AM05 predicts that AuNaTe (F4̄3m, No. 216) has an average volume per atom of 25.9 Å³/atom. In the lab, AuNaTe (P63/mmc) shows a volume of 25.54 Å³/atom (diffraction).
GGA-PBEsol predicts that InAl₃V₂Hf (Fmm2, No. 42) has an average volume per atom of 16.2 Å³/atom.
HSEsol predicts that Mn2AlGe (I4mm) has an average volume per atom of 12.8 Å³/atom.
r²SCAN predicts that TaW2Ru (F-43m) has an average volume per atom of 15.8 Å³/atom.
OFR2 gives Ti2TaMo3 (Cmmm) (+1% uniaxial strain along [100]) an average volume per atom of 15.9 Å³/atom.
PET-OMAD-S (machine-learned potential) predicts that AgCs₂As (Cmcm, No. 63) has an average volume per atom of 35.0 Å³/atom.
OFR2 predicts that Ti₂SnO (Cmmm, No. 65) has an average volume per atom of 15.5 Å³/atom.
GGA-PBEsol gives Cu₂AgPS₄ (Pmn2₁, No. 31) ((001) in-plane biaxial strain of -0.8%) an average volume per atom of 17.7 Å³/atom.